DFT results

[LDA] hexagonal SrPt₃Ga₂ intermetallic [P6/mmm]: average volume per atom = 17.7 Å³/atom
[HSE06+D3] orthorhombic CH₃Cl [Cmc2₁]: average volume per atom = 12.3 Å³/atom
[r²SCAN] trigonal Ga₅InP₃Sb₃ [P3m1], under 2 GPa: average volume per atom = 24.6 Å³/atom
[r²SCAN] Cs5ClI4 [Immm]: average volume per atom = 55.7 Å³/atom
[r2SCAN+SOC] rhombohedral Y₆BiO₁₂ (yttrium bismuth oxide) [R-3]: average volume per atom = 13.9 Å³/atom
[rVV10] tetragonal Sc₂PdAg intermetallic [P4/mmm]: average volume per atom = 19.4 Å³/atom
[SCAN+rVV10] L12 Pt3In [Pm-3m], +0.75% uniaxial strain along [111]: average volume per atom = 15.6 Å³/atom; vs experiment: unstrained Pt3In (Pm-3m): volume = 15.86 Å³/atom (diffraction)
[HSE] Hf2NbSi [P4/mmm]: average volume per atom = 18.6 Å³/atom